{"formula": "Ag₄CuAl₃", "sg": "P2/m", "xc": "EAM (force field)", "mean atomic volume [Å³/atom]": 16.3}
{"formula": "V₂RhNi₈", "sg": "C2/m", "xc": "MACE-MPA-0 (machine-learned potential)", "mean atomic volume [Å³/atom]": 11.5}
{"formula": "Ti3NbCu2", "sg": "P4/mmm", "xc": "GGA-PBEsol", "mean atomic volume [Å³/atom]": 14.9}
{"formula": "Ba₂MnB₂O₆", "sg": "C2/m", "case": "antiferromagnetic order between adjacent (010) planes", "xc": "MS1", "mean atomic volume [Å³/atom]": 13.2}
{"formula": "Nb₂RuPt₃Si₄", "sg": "P-4m2", "case": "pressure: 15 GPa", "xc": "GGA-PBEsol", "mean atomic volume [Å³/atom]": 14.3}
{"formula": "strontium zirconium selenide", "sg": "Pnma", "xc": "GGA-PBEsol", "mean atomic volume [Å³/atom]": 24.9}
{"formula": "Ni₆Mn₅Fe", "sg": "C2/m", "xc": "GGA-PBEsol", "remark": "doubtful", "mean atomic volume [Å³/atom]": 10.7}
{"formula": "MgY₂Ni₄Sn₃", "sg": "P-4m2", "xc": "PET-OMat-S (machine-learned potential)", "mean atomic volume [Å³/atom]": 19.2}
{"formula": "Ba₃Sc₄O₉", "sg": "R-3", "xc": "SevenNet-0+D3(BJ) (machine-learned potential)", "remark": "doubtful", "mean atomic volume [Å³/atom]": 14.5}
{"formula": "C₁₆H₂₂N₂O₄S", "sg": "P1", "xc": "rVV10", "mean atomic volume [Å³/atom]": 9.2, "expt.": "volume = 9.77 Å³/atom (173 K, diffraction)"}
{"formula": "HfTa₂SnSe₈", "sg": "P2/m", "xc": "r2SCAN+rVV10", "mean atomic volume [Å³/atom]": 24.8}
{"formula": "UBiTe", "sg": "P4/nmm", "case": "ε_biax = +3% in the (001) plane", "xc": "PET-OMat-S (machine-learned potential)", "mean atomic volume [Å³/atom]": 31.2}
{"formula": "WFe₆Ir", "sg": "P4/mmm", "xc": "r²SCAN", "mean atomic volume [Å³/atom]": 12.6}
{"formula": "Pt2B", "sg": "Pnnm", "case": "at 8 GPa", "xc": "r²SCAN", "mean atomic volume [Å³/atom]": 12.7}
{"formula": "Li₂MgHgN₂", "sg": "R3m", "xc": "GGA-PBEsol", "mean atomic volume [Å³/atom]": 11.6}
{"formula": "Au₅In", "sg": "P2/m", "xc": "SevenNet-l3i5 (machine-learned potential)", "mean atomic volume [Å³/atom]": 18.9}